First-principles data

Compound & Symmetry & Case & Functional & Remark & Result & experiment \\
\hline
BaSrTi2O6 & Cm & - & PBEsol & - & E_form -3.25 eV atom⁻¹ & - \\
Mg5Au intermetallic & R32, #155 & - & EAM (force field) & - & average volume per atom 21.3 Å^3/atom & - \\
gallium aluminum phosphide Ga2AlP3 & P3m1, #156 & +2% biaxial strain in the (0001) plane & r2SCAN & - & average volume per atom 21.2 Å^3/atom & - \\
cobalt nickel silicide CoNiSi4 & R-3m, #166 & -2.4% biaxial strain in the (11-20) plane & PBE & - & average volume per atom 12.6 Å^3/atom & - \\
Pb5SSeTe3 & I4mm & - & LDA & - & calculated min. direct gap 0.220 eV & - \\
tungsten rhenium sulfide WReS4 & P-6m2, #187 & at 4 GPa & rev-vdW-DF2 & - & total magnetic moment per atom 0.00 μB per atom & - \\
titania & Fd-3m, #227 & +1.2% biaxial strain in the (001) plane & PBE+U & doubtful & hole effective mass (harmonic mean over directions) 1.429 m₀ & unstrained TiO2 (anatase, I41/amd): hole mass 0.8 m_e (298 K) \\
InGa2As3 & Imm2 & - & PET-OMAD-S (machine-learned potential) & - & average volume per atom 24.5 Å^3/atom & - \\
rock-salt CaS & Fm-3m & - & PBE & - & average volume per atom 23.4 Å^3/atom & volume 23.03 Å³/atom (diffraction) \\
hafnium zirconium nitride HfZr4N5 & C2/m, #12 & - & r2SCAN & - & average volume per atom 12.0 Å^3/atom & - \\
AsIn6P5 & C222, #21 & - & SevenNet-0 (machine-learned potential) & - & E_form -0.22 eV atom⁻¹ & - \\
AsIn4P2Sb & I-42m, #121 & - & PET-OMat-S (machine-learned potential) & - & aggregate compressional wave velocity V_P 4.018 km s⁻¹; transverse wave speed c_T in a polycrystalline solid 2.217 km s⁻¹; Debye temperature from elastic constants 237.8 K & - \\
GeS4Sb2 & - & 2D slab & revPBE & doubtful & conduction band minimum below the vacuum level 6.02 eV & - \\
cadmium zinc telluride Cd2ZnTe3 & Cm, #8 & Cm order & PET-MAD-S 1.6+D3(BJ) (machine-learned potential) & - & average volume per atom 32.2 Å^3/atom & - \\
Hg2STe & R-3m & - & PBEsol & - & average volume per atom 23.6 Å^3/atom & - \\
Cd2Pb8S5Te5 & Cm, #8 & -2% uniaxial strain along [100] & r2SCAN & - & electron effective mass m* 0.27 m₀ & - \\
Ga2PAs & P3m1 & - & PET-OMat-S+D3(BJ) (machine-learned potential) & - & C44 35.04 GPa; ν_H 0.253; empirical Vickers hardness estimate 6.502 GPa; aggregate compressional wave velocity V_P 5.244 km s⁻¹; transverse wave speed c_T in a polycrystalline solid 3.017 km s⁻¹; Debye temperature from elastic constants 358.6 K & - \\
copper gallium oxide & P3m1, #156 & on the lattice of CuAlO2 & LDA+U & - & mean Fermi speed 1.200 10⁵ m/s & - \\
ZnInAl intermetallic & P4mm, #99 & - & PBE & - & DOS near E_F (about ±0.2 eV) 0.372 states/eV per atom; mean Fermi speed 9.511 10⁵ m/s & - \\
strontiofluorite (strontium fluoride) & - & - & PBEsol & - & frequency of the lowest Γ-point optical mode (negative values denote imaginary frequencies) 215.2 cm⁻¹ & - \\
K2SbNbO6 & P4/mmm & - & PET-OMAD-S (machine-learned potential) & - & average volume per atom 12.7 Å^3/atom & - \\
Cr3NaN & P-4m2 & - & PET-OMat-S (machine-learned potential) & doubtful & average volume per atom 12.3 Å^3/atom & - \\
WZ aluminum arsenide & - & - & GFN1-xTB (tight binding) & - & C44 22.02 GPa; ν_H 0.320; empirical Vickers hardness estimate 4.138 GPa; aggregate compressional wave velocity V_P 5.155 km s⁻¹; transverse wave speed c_T in a polycrystalline solid 2.651 km s⁻¹; Debye temperature from elastic constants 316.9 K & AlAs (F-43m): Poisson's ratio 0.27, longitudinal speed of sound 5.7 km/s (approximate, derived from GaAs/AlAs superlattice line frequencies with elastic model, along growth axis, Raman folded acoustic phonons); AlAs (cubic, F-43m): Debye temperature 417 K (300 K); AlAs (sphalerite, F-43m): microindentation hardness 5 GPa (50 g load) \\
Cl3Cs2GeI3 & R3m, #160 & +0.75% uniaxial strain along [0001] & PBEsol & - & avg. transverse strain ε_T -0.114 % & - \\
BaCaMgO8Si2Sr & P3m1, #156 & -1.5% uniaxial strain along [0001] & PBE & doubtful & hole effective mass (harmonic mean over directions) 2.916 m₀ & - \\
NbO8ScTaY & P2, #3 & -3.6% uniaxial strain along [001] & PBEsol & - & electron effective mass m* 2.21 m₀ & - \\
Ge2SiSn & R3m, #160 & +0.8% biaxial strain in the (0001) plane & PBE & - & DOS near E_F (about ±0.2 eV) 0.057 states/eV per atom; E_strain 1.178 meV per atom; mean in-plane normal stress in the tension-positive convention 1.015 GPa & - \\
molybdenum chromium silicide Mo3Cr3Si2 & R32, #155 & -1.5% uniaxial strain along [0001] & PBEsol & - & a-axis lattice constant 6.656 Å; unit-cell edge length c 7.984 Å; calculated density 8.131 g/cm^3; mean distance to the closest neighbouring atom 2.390 Å; minimum distance from Cr to its nearest neighbors 2.337 Å; largest Cr–ligand distance in the first coordination shell 2.896 Å & - \\
Sb2Sc2SeTe5 & R3m, #160 & - & SevenNet-0+D3(BJ) (machine-learned potential) & - & C44 10.75 GPa; ν_H 0.356; aggregate compressional wave velocity V_P 3.154 km s⁻¹; transverse wave speed c_T in a polycrystalline solid 1.491 km s⁻¹; Debye temperature from elastic constants 162.6 K & - \\
tetragonal hafnium dioxide & - & at 20 GPa & PBEsol & - & calculated min. direct gap 4.568 eV & HfO2 (phase not stated) at ambient pressure: smallest direct gap 5.9 eV \\
Al2Ga4N3P3 & P3m1, #156 & +2% biaxial strain in the (0001) plane, other dimensions held & PBEsol & - & E_strain 9.553 meV per atom; mean in-plane normal stress in the tension-positive convention 4.963 GPa & - \\
L12 AuCu3 & Pm-3m & +1.6% biaxial strain in the (001) plane & PBE & - & DOS near E_F (about ±0.2 eV) 0.293 states/eV per atom; E_strain 2.057 meV per atom; mean in-plane normal stress in the tension-positive convention 1.687 GPa & - \\